Simulation summary

Task: estimate the DFT (r2SCAN) result for an atomically thin sheet of W2MoS3Te3 (remark: doubtful: it includes the strain energy of another functional's geometry).
Answer: formation energy -0.4 eV/atom

Task: estimate the DFT (PBE) result for PbFCl-type BaFI.
Answer: formation energy -3.1 eV/atom

Q: What does DFT (r2SCAN) give for TiGeO4 in I4_1/a, no. 88 (remark: doubtful: it includes the strain energy of another functional's geometry)?
A: The formation energy is -2.5 eV/atom.

Q: What does DFT (r2SCAN) give for yttrium indate in R32, no. 155 (remark: doubtful: it includes the strain energy of another functional's geometry)?
A: The formation energy is -2.8 eV/atom.

In experiments on NiAl3 (orthorhombic, Pnma), the formation enthalpy is -0.3902 eV/atom (298 K).
Task: estimate the DFT (PBEsol) result for nickel trialuminide in R-3m, no. 166.
Answer: formation energy -0.2 eV/atom

Task: estimate the PET-OMat-S+D3(BJ) (machine-learned potential) result for an atomically thin sheet of WSeTe in P-3m1, no. 164 (1 layer).
Answer: formation energy -0.2 eV/atom

Task: estimate the PET-OMat-S+D3(BJ) (machine-learned potential) result for ordered W0.5Mo0.5Te2 in C2/m, no. 12.
Answer: formation energy -0.2 eV/atom

Task: estimate the PET-MAD-S 1.6+D3(BJ) (machine-learned potential) result for ordered RbBSe1.25S1.75 in P1, no. 1.
Answer: formation energy -0.9 eV/atom

Task: estimate the PET-MAD-S 1.6+D3(BJ) (machine-learned potential) result for an atomically thin sheet of ordered Ga0.5Al0.5Te in P3m1, no. 156 (1 layer).
Answer: formation energy -0.4 eV/atom

Q: What does rVV10 give for CdGeSe3 in R3m?
A: The formation energy is -0.2 eV/atom.

Q: What does DFT (r2SCAN) give for BaSrBiCl in P4/mmm?
A: The formation energy is -1.8 eV/atom.

In the lab, HfSiO4 (I41/amd) shows a formation enthalpy of -2050 kJ/mol (powder, 298 K, drop solution calorimetry).
Task: estimate the DFT (PBE) result for hafnium(IV) silicate in Cmmm, no. 65 (remark: doubtful: it includes the strain energy of another functional's geometry).
Answer: formation energy -2.9 eV/atom

Q: What does optB86b-vdW give for Ca2Ir3O8 in R-3m (remark: doubtful: it includes the strain energy of another functional's geometry)?
A: The formation energy is -1.6 eV/atom.

Q: What does DFT (PBE) give for CsTlI2Br in P4/mmm?
A: The formation energy is -1.1 eV/atom.

Q: What does SevenNet-0 (machine-learned potential) give for Li4SeSO8 in P-1, no. 2?
A: The formation energy is -1.7 eV/atom.

Task: estimate the PBE+D3(BJ) result for an atomically thin sheet of GeCrTe3 in R-3, no. 148 (1 layer).
Answer: formation energy -0.1 eV/atom

Task: estimate the DFT (PBEsol) result for AuCuAl4 in I422.
Answer: formation energy -0.2 eV/atom

Task: estimate the MACE-MPA-0 (machine-learned potential) result for CuCoSi2 in Pmc2_1, no. 26.
Answer: formation energy -0.2 eV/atom

Task: estimate the DFT (PBE) result for ordered LiZn0.5Cd0.5P in P-4m2, no. 115.
Answer: formation energy -0.5 eV/atom

Q: What does PET-OMAD-S (machine-learned potential) give for TaNbCN in Cm?
A: The formation energy is -0.9 eV/atom.

Q: What does r2SCAN+D3(BJ) give for Ge2ZrTiO8 in C222?
A: The formation energy is -2.6 eV/atom.

Q: What does DFT (PBEsol) give for Sn2Pt3PdTi4Si2 in Cmm2, no. 35?
A: The formation energy is -0.8 eV/atom.

Task: estimate the PBE+D3(BJ) result for ordered In0.25Ga0.75Te0.375Se0.625 in P3m1, no. 156.
Answer: formation energy -0.4 eV/atom

Q: What does MS2 give for WNbSSe3 in P3m1, no. 156 (remark: doubtful: it includes the strain energy of another functional's geometry)?
A: The formation energy is -0.8 eV/atom.